DFT results

- Cu2Al5 (P-1), Sn substituting for Al (next to 8 Al and 4 Cu), 1 in 25: DFT-LDA electronic density of states near the Fermi level (within about 0.4 eV) 0.328 states/eV per atom
- Hf2Zr2WC5 (R-3m), N substituting for C (next to 6 Zr), 20% N: GGA-PBEsol electronic density of states near the Fermi level (within about 0.4 eV) 0.265 states/eV per atom
- CaF2-type nickel disilicide: DFT-LDA electronic density of states near the Fermi level (within about 0.4 eV) 0.289 states/eV per atom
- LaB6 (Pm-3m), neutral La interstitial, 28-atom cell: r2SCAN+rVV10 electronic density of states near the Fermi level (within about 0.4 eV) 0.208 states/eV per atom
- Ru2B3 (ruthenium boride) (P63/mmc), neutral interstitial H, 40-atom host supercell: GGA-PBE electronic density of states near the Fermi level (within about 0.4 eV) 0.226 states/eV per atom
- fcc copper, Mn substitutional, 1/27 substitution: GGA-PBE electronic density of states near the Fermi level (within about 0.4 eV) 0.334 states/eV per atom, spin polarisation near the Fermi level -15.89 %, net spin magnetic moment per cell 3.632 μB, largest atomic spin magnetic moment 3.471 μB
- Ni23B6 (Fm-3m), neutral Ni interstitial, 29-atom cell: r2SCAN meta-GGA (remark: doubtful) electronic density of states near the Fermi level (within about 0.4 eV) 0.902 states/eV per atom, spin polarisation near the Fermi level -37.52 %
- Zr3Co2Ni2Si5 (zirconium cobalt nickel silicide) (Pmm2): GGA-PBE (remark: doubtful: the average over energy may be far from the value at the Fermi level itself, and can even change the other way) electronic density of states near the Fermi level (within about 0.4 eV) 0.388 states/eV per atom
- Nb4AlC3 (P63/mmc): GGA-PBE electronic density of states near the Fermi level (within about 0.4 eV) 0.296 states/eV per atom
- Zr2TiPdSi4 (Pm), Ga substituting for Si (site 2 of 4), 6.25% Ga: GGA-PBEsol electronic density of states near the Fermi level (within about 0.4 eV) 0.570 states/eV per atom
- TaNb2MoAs8 (tantalum niobium molybdenum arsenide) (Cm), substitutional Al impurity at the As site (next to 3 Nb and 2 Ta), with 4.17% aluminum: GGA-PBEsol electronic density of states near the Fermi level (within about 0.4 eV) 0.295 states/eV per atom
- HfZr5N6 (hafnium zirconium nitride) (P2/m), substitutional C impurity at the N site (site 2 of 4), 1/12 substitution: GGA-PBEsol electronic density of states near the Fermi level (within about 0.4 eV) 0.305 states/eV per atom
- L10 ZnPd (P4/mmm), substitutional Pt impurity at the Pd site, 1/16 substitution: GGA-PBE electronic density of states near the Fermi level (within about 0.4 eV) 0.246 states/eV per atom
- ScIrAs (scandium iridium arsenide) (P31m), neutral Ir self-interstitial, 27-atom host supercell: r2SCAN meta-GGA electronic density of states near the Fermi level (within about 0.4 eV) 0.406 states/eV per atom
- RhAsI (P3m1), substitutional Se impurity at the As site, 1/9 substitution: PBE+D3(BJ) electronic density of states near the Fermi level (within about 0.4 eV) 0.421 states/eV per atom
- Ti2CoNiSi8 (titanium cobalt nickel silicide) (Cmmm): GGA-PBE electronic density of states near the Fermi level (within about 0.4 eV) 0.380 states/eV per atom
- Hf3CN2 (P2/m), substitutional B impurity at the N site (site 2 of 3), 1/8 substitution: DFT-LDA electronic density of states near the Fermi level (within about 0.4 eV) 0.232 states/eV per atom
- NbGa3 (I4/mmm), Mo substituting for Nb, 20% Mo: GGA-PBEsol electronic density of states near the Fermi level (within about 0.4 eV) 0.255 states/eV per atom
- Ga5Al3N3Sb3As2 (P3m1): GGA-PBE electronic density of states near the Fermi level (within about 0.4 eV) 0.194 states/eV per atom
- AlBNSb (R3m), neutral B vacancy, 28-atom host supercell: r2SCAN+rVV10 electronic density of states near the Fermi level (within about 0.4 eV) 0.111 states/eV per atom
- dicobalt boride (Co2B) (I4/mcm): r2SCAN meta-GGA electronic density of states near the Fermi level (within about 0.4 eV) 0.692 states/eV per atom, spin polarisation near the Fermi level -61.17 %, largest atomic spin magnetic moment 1.378 μB [experimental value: ordered moment = 0.764 μB (for Co, saturation magnetization)]
- Pt3Ni3Sb2 (P-4m2), neutral Pt vacancy (next to 6 Ni, 2 Pt and 4 Sb), 32-atom cell: GGA-PBEsol electronic density of states near the Fermi level (within about 0.4 eV) 0.782 states/eV per atom
- Ta2WTiSi4 (tantalum tungsten titanium silicide) (Pmm2): r2SCAN meta-GGA electronic density of states near the Fermi level (within about 0.4 eV) 0.444 states/eV per atom
- SnSiGe2 (Pm): LAK electronic density of states near the Fermi level (within about 0.4 eV) 0.028 states/eV per atom